TaNbSe2Cl2 (Pmn21) by HSE06 => calculated minimum vertical gap between the valence and conduction bands 1.36 eV
SbAsO4 (P21/m) by r2SCAN => calculated minimum vertical gap between the valence and conduction bands 4.13 eV
NaBe2(BO3)F2 (Cc) by r²SCAN+rVV10 => calculated minimum vertical gap between the valence and conduction bands 5.69 eV
kermesite (Sb2OS2) by r²SCAN+D4 => calculated minimum vertical gap between the valence and conduction bands 1.18 eV
FeO2 (Ima2) by HSE06 => calculated minimum vertical gap between the valence and conduction bands 1.77 eV
kieserite-type MgSeO4·H2O (C2/c) by HSE06 => calculated minimum vertical gap between the valence and conduction bands 5.88 eV
ZrTiO4 (P21212) by HSE06 => calculated minimum vertical gap between the valence and conduction bands 4.35 eV [experimental value: ZrTiO4 (alloy, Pbcn): band gap = 3.65 eV (diffuse reflectance at room temperature)]
Ge3As2S3 (Pmn21) by HSE06 => calculated minimum vertical gap between the valence and conduction bands 1.16 eV
AlSbO4 (Cmmm) by HSE06 => calculated minimum vertical gap between the valence and conduction bands 3.82 eV
Ca3AsN (Imma) by HSE06 => calculated minimum vertical gap between the valence and conduction bands 1.64 eV
Cd3In2Te5Cl2 (Pmma) by r²SCAN+rVV10 => calculated minimum vertical gap between the valence and conduction bands 1.44 eV
FrUTaO6 (P4122) by r2SCAN => calculated minimum vertical gap between the valence and conduction bands 2.04 eV
anti-Ruddlesden–Popper Ba4As2O (I4/mmm) by HSE06 => calculated minimum vertical gap between the valence and conduction bands 1.24 eV
CsBaSb (P63/mmc) by HSE06 => calculated minimum vertical gap between the valence and conduction bands 1.21 eV
chalcopyrite AgGaSe2 (I-42d) by HSE06 => calculated minimum vertical gap between the valence and conduction bands 1.39 eV, mass density 5.54 g/cm^3, formation energy with respect to competing phases -64 meV atom⁻¹ [experimental value: band gap = 1.81 eV (298 K, direct), density = 5.84 g/cm³ (chalcopyrite, X-ray)]
AgAlCl4 (I-4) by HSE06 => calculated minimum vertical gap between the valence and conduction bands 5.33 eV
Cs2S (Fm-3m) by HSE06 => calculated minimum vertical gap between the valence and conduction bands 3.47 eV
MgZn3S4 (P-43m) by HSE06 => calculated minimum vertical gap between the valence and conduction bands 3.58 eV [experimental value: Zn0.75Mg0.25S (alloy, P63mc): band gap = 3.95 eV (film, 300 K, optical transmission)]
K2Ti(BO3)2 (R-3m) by HSE06 => calculated minimum vertical gap between the valence and conduction bands 3.67 eV, mass density 3.07 g/cm^3, formation energy with respect to competing phases 23 meV atom⁻¹
KGaBr4 (I41/a) by HSE06 => calculated minimum vertical gap between the valence and conduction bands 4.37 eV
LiAgMgS2 (P3m1) by r2SCAN => calculated minimum vertical gap between the valence and conduction bands 2.03 eV
NbBr2F2 (Immm) by HSE06 => calculated minimum vertical gap between the valence and conduction bands 3.00 eV
SrZn2As2 (P-3m1) by HSE06 => calculated minimum vertical gap between the valence and conduction bands 1.19 eV
Hg3RhSe2F5 (Cm) by HSE06 => calculated minimum vertical gap between the valence and conduction bands 2.66 eV